With GGA-PBEsol, we obtain for Ca1 Sr1 Te4 (P4/nbm) a c44 of 22.46 GPa, a Hill-averaged Poisson ratio of 0.265, a vL (polycrystal) of 3.491 km s⁻¹, a S-wave velocity of the polycrystalline material of 1.976 km s⁻¹ and a Debye temperature from elastic constants of 206.7 K.
With PET-OMAD-S+D3(BJ) (machine-learned potential), we obtain for Hf2 Li1 N3 (P-3m1) a c44 of 64.61 GPa, a Hill-averaged Poisson ratio of 0.230, a vL (polycrystal) of 5.405 km s⁻¹, a S-wave velocity of the polycrystalline material of 3.201 km s⁻¹ and a Debye temperature from elastic constants of 475.9 K.
Calculations on Hf2Pt3Si4 (P-3m1) with PET-OMat-S (machine-learned potential) yield a c44 of 21.59 GPa, a Hill-averaged Poisson ratio of 0.406, a vL (polycrystal) of 3.993 km s⁻¹, a S-wave velocity of the polycrystalline material of 1.591 km s⁻¹ and a Debye temperature from elastic constants of 203.5 K.
With PET-OMat-S (machine-learned potential), we obtain for Co5 Fe7 Ni1 Pt1 (P4mm) a c44 of 111.2 GPa, a Hill-averaged Poisson ratio of 0.351, a vL (polycrystal) of 5.184 km s⁻¹, a S-wave velocity of the polycrystalline material of 2.487 km s⁻¹ and a Debye temperature from elastic constants of 365.3 K.
Calculations on Cd2Zn2SeTe3 (P3m1) with MACE-MPA-0 (machine-learned potential) yield a c44 of 12.93 GPa, a Hill-averaged Poisson ratio of 0.331, a vL (polycrystal) of 3.365 km s⁻¹, a S-wave velocity of the polycrystalline material of 1.692 km s⁻¹ and a Debye temperature from elastic constants of 178.6 K.
Calculations on Hf1 Nb1 Sn1 Ti1 (P4mm) with PET-MAD-S 1.6 (machine-learned potential) yield a c44 of 53.76 GPa, a Hill-averaged Poisson ratio of 0.368, a vL (polycrystal) of 4.194 km s⁻¹, a S-wave velocity of the polycrystalline material of 1.919 km s⁻¹ and a Debye temperature from elastic constants of 238.7 K.
With SevenNet-0 (machine-learned potential), we obtain for Al4 Mg1 Pd5 (P4/mmm) a c44 of 43.55 GPa, a Hill-averaged Poisson ratio of 0.404, a vL (polycrystal) of 4.894 km s⁻¹, a S-wave velocity of the polycrystalline material of 1.965 km s⁻¹ and a Debye temperature from elastic constants of 268.9 K.
With PET-OMat-S (machine-learned potential), we obtain for Nb4VRh5 (P4/mmm) a c44 of 102.2 GPa, a Hill-averaged Poisson ratio of 0.341, a vL (polycrystal) of 5.568 km s⁻¹, a S-wave velocity of the polycrystalline material of 2.734 km s⁻¹ and a Debye temperature from elastic constants of 366.2 K.
Calculations on BaHgPb (P63/mmc) with SevenNet-0 (machine-learned potential) yield a c44 of 11.13 GPa, a Hill-averaged Poisson ratio of 0.340, a vL (polycrystal) of 2.150 km s⁻¹, a S-wave velocity of the polycrystalline material of 1.059 km s⁻¹ and a Debye temperature from elastic constants of 107.0 K.
When ReB2 (hexagonal ReB2 type, P63/mmc) is measured, the Poisson's ratio is 0.21 (295 K, resonant ultrasound spectroscopy) and the Debye temperature is 731 K (295 K, from elastic constants, resonant ultrasound spectroscopy). With PET-OMAD-S (machine-learned potential), we obtain for ReB2 (P63/mmc) a c44 of 75.75 GPa, a Hill-averaged Poisson ratio of 0.316, a vL (polycrystal) of 6.207 km s⁻¹, a S-wave velocity of the polycrystalline material of 3.220 km s⁻¹ and a Debye temperature from elastic constants of 518.8 K.
Calculations on Hg3ZnS2Te2 (P3m1) (on the lattice of Cd3ZnS2Te2) with SevenNet-0 (machine-learned potential) yield a c44 of 4.71 GPa, a Hill-averaged Poisson ratio of 0.426, a vL (polycrystal) of 2.760 km s⁻¹, a S-wave velocity of the polycrystalline material of 0.991 km s⁻¹ and a Debye temperature from elastic constants of 108.5 K.
With PET-OMat-S (machine-learned potential), we obtain for Hf2Mn (I4/mmm) a c44 of 14.03 GPa, a Hill-averaged Poisson ratio of 0.392, a vL (polycrystal) of 3.460 km s⁻¹, a S-wave velocity of the polycrystalline material of 1.461 km s⁻¹ and a Debye temperature from elastic constants of 187.8 K.
Calculations on Al2 Ga3 P2 Sb3 (I-4m2) with MACE-MPA-0 (machine-learned potential) yield a c44 of 43.50 GPa, a Hill-averaged Poisson ratio of 0.283, a Vickers hardness HV from an empirical formula of 4.677 GPa, a vL (polycrystal) of 4.801 km s⁻¹, a S-wave velocity of the polycrystalline material of 2.639 km s⁻¹ and a Debye temperature from elastic constants of 296.5 K.
Calculations on Cr2Te3 (R-3) with SevenNet-0 (machine-learned potential) yield a c44 of 24.61 GPa, a Hill-averaged Poisson ratio of 0.271, a vL (polycrystal) of 3.153 km s⁻¹, a S-wave velocity of the polycrystalline material of 1.766 km s⁻¹ and a Debye temperature from elastic constants of 199.6 K.
Calculations on Co1 Mn6 Ni3 (P4mm) with MEAM (force field) yield a c44 of 66.80 GPa, a Hill-averaged Poisson ratio of 0.342, a vL (polycrystal) of 5.394 km s⁻¹, a S-wave velocity of the polycrystalline material of 2.642 km s⁻¹ and a Debye temperature from elastic constants of 387.9 K.
With MACE-MPA-0 (machine-learned potential), we obtain for ZrAgGe (P4/nmm) a c44 of 48.41 GPa, a Hill-averaged Poisson ratio of 0.299, a vL (polycrystal) of 4.963 km s⁻¹, a S-wave velocity of the polycrystalline material of 2.659 km s⁻¹ and a Debye temperature from elastic constants of 333.4 K.
With GGA-PBEsol, we obtain for Bi1 Pu4 Sb3 (Pm-3m) a c44 of 13.47 GPa, a maximum site-projected spin moment of 4.871 Bohr magnetons, a Hill-averaged Poisson ratio of 0.282, a vL (polycrystal) of 3.076 km s⁻¹, a S-wave velocity of the polycrystalline material of 1.696 km s⁻¹ and a Debye temperature from elastic constants of 181.7 K.
With PET-MAD-S 1.6 (machine-learned potential), we obtain for As1 K1 Na1 Rb1 (P6_3mc) a c44 of 10.31 GPa, a Hill-averaged Poisson ratio of 0.213, a vL (polycrystal) of 3.258 km s⁻¹, a S-wave velocity of the polycrystalline material of 1.966 km s⁻¹ and a Debye temperature from elastic constants of 199.3 K.
With r²SCAN, we obtain for Al2 Co1 Fe1 Mn2 Ni2 (P-4m2) a c44 of 153.3 GPa.
With PET-OMat-S (machine-learned potential), we obtain for C2 Mn1 Sc1 (P4/nmm) a c44 of 64.50 GPa, a Hill-averaged Poisson ratio of 0.301, a vL (polycrystal) of 8.037 km s⁻¹, a S-wave velocity of the polycrystalline material of 4.287 km s⁻¹ and a Debye temperature from elastic constants of 653.3 K.
With SevenNet-l3i5 (machine-learned potential), we obtain for Fe3 Mn4 Ni1 (P-4m2) a c44 of 163.4 GPa, a Hill-averaged Poisson ratio of 0.337, a vL (polycrystal) of 6.718 km s⁻¹, a S-wave velocity of the polycrystalline material of 3.329 km s⁻¹ and a Debye temperature from elastic constants of 504.9 K.
With PET-MAD-S 1.6 (machine-learned potential), we obtain for Ag2 F6 Pt1 (P-3m1) (remark: doubtful: the cell is unstable against strain in DFT) a c44 of 5.55 GPa, a Hill-averaged Poisson ratio of 0.405, a vL (polycrystal) of 3.192 km s⁻¹, a S-wave velocity of the polycrystalline material of 1.274 km s⁻¹ and a Debye temperature from elastic constants of 183.4 K.
With PET-OMAD-S (machine-learned potential), we obtain for In1 Y2 Zn2 (P4/mbm) a c44 of 51.69 GPa, a Hill-averaged Poisson ratio of 0.269, a vL (polycrystal) of 4.199 km s⁻¹, a S-wave velocity of the polycrystalline material of 2.360 km s⁻¹ and a Debye temperature from elastic constants of 279.4 K.
With PET-OMat-S (machine-learned potential), we obtain for Fe4 Mn1 Ni1 Pt4 (P4mm) a c44 of 102.8 GPa, a Hill-averaged Poisson ratio of 0.307, a vL (polycrystal) of 4.649 km s⁻¹, a S-wave velocity of the polycrystalline material of 2.451 km s⁻¹ and a Debye temperature from elastic constants of 341.4 K.